Calculated properties

We ran HISS on Bi1 P1 Sc2 (P6$_3$/mmc) (at 1.5 GPa) (remark: without LO-TO splitting) and found that its maximum zone-center phonon frequency (no LO-TO splitting) is 309 1/cm.
When Ge1 Mg6 O8 (Fm$\bar{3}$m) is calculated with PET-OMat-S (machine-learned potential) (remark: without LO-TO splitting), the maximum zone-center phonon frequency (no LO-TO splitting) is 581 1/cm.
We ran B1WC on AlN (Fm-3m) and found that its calculated E$_g$ (direct) is 7.374 eV. Measurements on AlN (F-43m) find a smallest direct gap of 5.93 eV (film, spectroscopic ellipsometry).
We ran SOGGA11 on O1 Sc1 Zr3 (Pm$\bar{3}$m) and found that its calculated bandgap is 0.00 eV.
When cubic Laves phase LaRu$_2$ is calculated with DFT-PBEsol (remark: without LO-TO splitting), the maximum zone-center phonon frequency (no LO-TO splitting) is 237 1/cm.
We ran DFT-r2SCAN on Br8 Cs1 Rb3 (Cm) (remark: doubtful) and found that its average electron effective mass is 0.99 m_e.
We ran DFT-r2SCAN on Mn4 Nb1 Ti1 (F$\bar{4}$3m) (on the lattice of HfTiMn4) (remark: doubtful) and found that its magnetic moment is 0.91 μB per atom.
We ran r2SCAN+rVV10+SOC on Cd1 K1 P1 (P6$_3$/mmc) and found that its hole conductivity effective mass (directional harmonic mean) is 0.148 m_e.
When Al2 As1 B2 N3 (Pmm2) is calculated with DFT (LDA), the density of states within about 0.2 eV of the Fermi energy is 0.176 states/eV per atom.
We ran MACE-MPA-0 (machine-learned potential) on Cd1 Cu2 S2 Te2 Ti1 (Fmm2) (at 2 GPa) and found that its atomic volume is 23.9 Å³ per atom.
We ran DFT-r2SCAN on InAl2PAs2 (I-4m2) (at 3 GPa) and found that its volume change is -3.657 %.
We ran DFT-r2SCAN on Al2 Se5 (I4/m) and found that its hole conductivity effective mass (directional harmonic mean) is 0.842 m_e, its arithmetic mean of the Voigt and Reuss shear moduli is 24.19 GPa, its VRH Young's modulus is 54.58 GPa, its single-crystal elastic constant C11 is 54.52 GPa and its single-crystal elastic constant C12 is -9.88 GPa.
When Br1 Cl2 Cu2 Hg1 I1 (P1) is calculated with DFT-HSE06, the lowest optical phonon frequency at Γ (imaginary shown as negative) is 31.93 1/cm.
We ran EAM (force field) on Ag1 Pt1 W1 (P4/nmm) (+2.4% biaxial strain in the (001) plane, other dimensions held) and found that its lowest optical phonon frequency at Γ (imaginary shown as negative) is 37.28 1/cm.
When RaNiBr6 (R-3m) is calculated with SOGGA, the enthalpy of formation is -1.06 eV atom⁻¹.
We ran BEEF-vdW on Ag5 Au1 Fr2 S4 (C2/m) and found that its hole conductivity effective mass (directional harmonic mean) is 0.780 m_e.
We ran EAM (force field) on Al1 Ta4 W3 (Pmmm) and found that its compression modulus is 192 GPa.
We ran r2SCAN+D3(BJ) on As1 Ge1 Mg1 P1 (I2$_1$2$_1$2$_1$) (remark: doubtful) and found that its average electron effective mass is 0.39 m_e.
We ran DFT-r2SCAN on Ag3AuTe2 (R32) and found that its highest Γ-point phonon frequency of the simulation cell is 186.1 1/cm.
When Ca1 Ga1 La1 Pd1 (F$\bar{4}$3m) is calculated with DFT-HSE06, the enthalpy of formation is -0.66 eV atom⁻¹.
When K4Na3AgO4 (I-42m) is calculated with DFT-r2SCAN, the highest Γ-point phonon frequency of the simulation cell is 344.4 1/cm and the KNaO–KAgO mixing energy (P4/nmm endmembers as reference) is 0.652 meV atom⁻¹.
We ran DFT-PBEsol on Ba2HfS4 (I4/mmm) (-2.25% biaxial strain in the (001) plane) and found that its E$_{strain}$ is 13.15 meV atom⁻¹ and its ⟨σ$_∥$⟩ (tension positive) is -3.716 GPa.
When Au1 Si1 Y1 (P6$_3$mc) is calculated with MACE-MPA-0 (machine-learned potential), the atomic volume is 20.6 Å³ per atom. When Au1 Si1 Y1 (P63mc) is measured, the volume is 20.03 Å³/atom (diffraction).
We ran DFT-PBEsol on TaNbMo6 (P4/mmm) and found that its density of states within about 0.2 eV of the Fermi energy is 0.473 states/eV per atom, its arithmetic mean of the Voigt and Reuss shear moduli is 114.2 GPa, its VRH Young's modulus is 298.9 GPa, its single-crystal elastic constant C11 is 405.2 GPa, its single-crystal elastic constant C12 is 218.2 GPa and its single-crystal elastic constant C13 is 156.3 GPa.